ordered In0.5Ga0.5P in P3m1, 2/2 superlattice by r²SCAN → calculated band gap 1.1 eV [measured: In0.5Ga0.5P (alloy, F-43m): band gap 1.9 eV (295 K)]